## TiSiO4 (titanium orthosilicate) (space group Cmmm), under uniaxial strain of +1.6% in the [100] direction
DFT-PBE results
largest Si–ligand distance in the first coordination shell: 1.862 angstrom
average transverse strain: -0.240 %

## TiCrO2Cl2 (space group Pmm2)
vdW-DF-cx+U results
magnetic moment: 0.67 μB per atom

## Ge2V2Te5 (space group P3m1)
vdW-DF-C09 results
magnetic moment: 0.49 μB per atom

## AlScBiN3 (space group P3m1)
WC results
remark: doubtful: it includes the strain energy of another functional's geometry
E_f: -0.89 eV atom⁻¹

## ZnSnO3 (space group R3c), +2% biaxial strain in the (0001) plane
HSE06@PBE results
calculated Eg^dir: 2.586 eV
expt.: unstrained ZnSnO3 (R3c): band gap 3.4 eV

## MoTaSe4 (space group P-6m2), +1.2% biaxial strain parallel to (0001)
rev-vdW-DF2 results
near-Fermi-level density of states (DOS, window half-width ≈ 0.2 eV): 0.442 states/eV per atom
strain energy per atom: 3.700 meV per atom
average of the two in-plane principal stresses (tension taken as positive): 2.383 GPa

## Co4HfZrSi4 (space group C2/m)
PET-OMat-S (machine-learned potential) results
E_f: -0.78 eV atom⁻¹

## Ga2In2SeTe3 (space group Fmm2), +1.5% biaxial strain parallel to (100)
DFT-PBE results
atomic volume: 30.9 Å^3/atom

## 1T-tin diselenide (space group P-3m1), ε_biax = +3% in the (0001) plane, all other strains zero
SevenNet-0+D3(BJ) (machine-learned potential) results
strain energy per atom: 15.92 meV per atom
average of the two in-plane principal stresses (tension taken as positive): 3.164 GPa

## GaCCl (space group P-3m1)
rev-vdW-DF2 results
crystallographic density Dx: 4.192 g/cm^3
mean distance to the closest neighbouring atom: 2.014 angstrom
a: 3.316 angstrom
c-axis lattice parameter: 9.752 angstrom
average distance from the Cl site to its 3 nearest neighbors: 2.546 angstrom

## InBNP (space group P3m1), at 8 GPa
DFT-PBEsol results
relative volume change: -5.168 %

## Ru2CaPbO6 (space group I-42m)
DFT-PBEsol results
near-Fermi-level density of states (DOS, window half-width ≈ 0.2 eV): 0.659 states/eV per atom
DOS spin polarization near EF: -31.90 %
maximum site-projected spin moment: 0.978 μB

## SnInAu2Pd (space group P3m1), at the lattice parameters of CoAu2InSn
LDA (VWN) results
calculated energy gap: 0.00 eV

## MnCd3SeTe3 (space group Amm2), at 4 GPa
DFT-PBE results
maximum site-projected spin moment: 4.086 μB

## Ga2Al2AsSb3 (space group Pm)
DFT-PBEsol results
crystallographic density Dx: 4.795 g/cm^3
mean distance to the closest neighbouring atom: 2.567 angstrom
a: 7.004 angstrom
b: 4.253 angstrom
c-axis lattice parameter: 7.366 angstrom
interaxial angle β in the conventional cell: 90.03 degrees

## ZnIn2Se4 (space group Aem2)
PBE+D3 results
electron effective mass: 0.11 m_0

## 1T-titanium disulfide
rev-vdW-DF2 results
elastic stiffness c13: 11.45 GPa
elastic stiffness c33: 44.21 GPa
elastic stiffness c44: 16.73 GPa
Poisson's ratio (Voigt–Reuss–Hill average): 0.199

## Ti4HfCN4 (space group R3m)
r2SCAN+SOC results
near-Fermi-level density of states (DOS, window half-width ≈ 0.2 eV): 0.370 states/eV per atom

## PdCo3GeSi3 (space group R3), under uniaxial strain of -1.2% in the [0001] direction
DFT-PBE results
average transverse strain: 0.396 %

## Cr4BiLiO8 (space group I-4m2), under uniaxial strain of +1.2% in the [100] direction
DFT-PBEsol results
maximum site-projected spin moment: 2.691 μB
strain energy per atom: 0.468 meV per atom
uniaxial stress (tension positive): 1.186 GPa

## Ni3S4 (space group Fd-3m), -2.4% biaxial strain in the (001) plane
DFT-PBEsol results
atomic volume: 14.1 Å^3/atom
expt.: unstrained Ni3S4 (Fd-3m): volume 15.10 Å³/atom (diffraction)

## Al3N2P (space group P3m1)
DFT-PBE results
elastic stiffness c33: 305.0 GPa
elastic stiffness c44: 54.30 GPa
ħω_p (directional average): 2.330 eV
intraband plasma energy for polarisation parallel to the basal plane: 2.467 eV
unscreened plasma frequency along c: 2.028 eV
ρ0λ averaged over transport directions: 46.49 10⁻¹⁶ Ω m²

## SnPbSe3, ultrathin sheet, +1.2% in-plane uniaxial strain perpendicular to the shortest lattice vector
rev-vdW-DF2 results
near-Fermi-level density of states (DOS, window half-width ≈ 0.2 eV): 0.376 states/eV per atom
strain energy per atom: 0.632 meV per atom
σ2D (uniaxial, tensile positive): 0.548 N/m

## ScInNP (space group P3m1)
DFT-PBE results
E_f: -0.64 eV atom⁻¹